DFT results

crystal  symmetry  system  method  remark  V/N [Å³ per atom]  lab value
szomolnokite (FeSO4·H2O)  -  -  vdW-DF2  -  11  volume = 10.12 Å³/atom (193 K, diffraction)
ZnTe  -  -  HSEsol  -  28  volume = 28.22 Å³/atom (diffraction)
rock-salt VO  -  -  HSEsol  -  9  volume = 8.57 Å³/atom (diffraction)
berthierite (FeSb2S4)  Pnma  -  HSEsol  -  22  volume = 21.77 Å³/atom (diffraction)
C14 TiMn2  -  -  r²SCAN+rVV10  -  14  volume = 13.27 Å³/atom (diffraction)
akimotoite (MgSiO3)  R-3  -  HSEsol  -  9  volume = 8.75 Å³/atom (diffraction)
Cs  Fm-3m  -  BEEF-vdW  -  123  Cs (Im-3m): volume = 110.45 Å³/atom (5 K, diffraction)
Ta4AlC3 MAX phase  -  -  vdW-DF3-opt2  -  13  volume = 12.64 Å³/atom (293 K, diffraction)
Be4Si2O7(OH)2  Cmc2_1  -  RPBE  -  10  volume = 8.94 Å³/atom (diffraction)
karrooite (MgTi2O5)  -  -  revTPSS  -  11  volume = 11.37 Å³/atom (diffraction)
C15 NbCr2  -  -  DFT (r2SCAN)  -  14  volume = 14.13 Å³/atom (diffraction)
tetragonal CsAuCl3 perovskite  I4/mmm  -  LAK  -  31  volume = 30.49 Å³/atom (diffraction)
Ba4Ag3Ge20  Pm-3n  -  r²SCANh  -  24  volume = 23.59 Å³/atom (diffraction)
olivine-type BeAl2O4  -  -  vdW-DF3-opt2  -  8  volume = 8.12 Å³/atom (298 K, diffraction)
LuAu2  I4/mmm  -  vdW-DF2  -  22  -
Heusler Ni2HfGa  -  -  B3LYP  -  14  volume = 13.81 Å³/atom (diffraction)
Rb2AgVS4  Fddd  -  RPBE  -  33  volume = 28.16 Å³/atom (diffraction)
orthorhombic GeS  -  -  BLYP  it relaxed far from the starting structure  51  volume = 20.48 Å³/atom (diffraction)
CaC2  I4/mmm  -  DFT (PBEsol)  -  15  CaC2 (P-1): volume = 16.32 Å³/atom (diffraction)
Tl2Cu2SnS4  Ibam  -  r²SCAN+D3  -  22  volume = 22.58 Å³/atom (175 K, diffraction)
orthorhombic PdSe2  -  -  DFT (PBE)  -  25  volume = 21.20 Å³/atom (diffraction)
B11 TiAg  -  -  PET-OMat (a learned potential that was trained on PBE), at its own relaxed structure and not DFT's  -  17  TiAg (P4/mmm): volume = 17.17 Å³/atom (diffraction)
phenakite-type Li2BeF4  -  -  hybrid DFT (HSE06)  -  11  volume = 10.82 Å³/atom (diffraction)
Bi2CdS4  C2/m  -  RPBE  -  28  -
AlCl3  C2/m  -  B3LYP  it relaxed far from the starting structure  39  volume = 22.09 Å³/atom (diffraction)
RbPSe6  Pca2_1  -  rVV10  -  29  volume = 28.92 Å³/atom (293 K, diffraction)
alamosite (PbSiO3)  -  -  r²SCAN+rVV10  -  15  volume = 14.79 Å³/atom (diffraction)
La2ZrS5  Pnma  -  DFT (PBEsol)  -  21  volume = 21.71 Å³/atom (100 K, diffraction)
hercynite (FeAl2O4)  -  -  PBE+D3  D3 may have made this false  10  volume = 9.69 Å³/atom (diffraction)
orthorhombic CsPbBr3  Pnma  -  RPBE  -  45  volume = 39.83 Å³/atom (diffraction)
BaZnF4  Cmc21  on the r2SCAN structure  AFQMC  in a supercell of 12 atoms, carried to the infinite crystal by the RPA  15  volume = 14.81 Å³/atom (100 K, diffraction)
CuInTe2  I-42d  -  DFT (PBEsol)  -  30  volume = 29.33 Å³/atom (diffraction)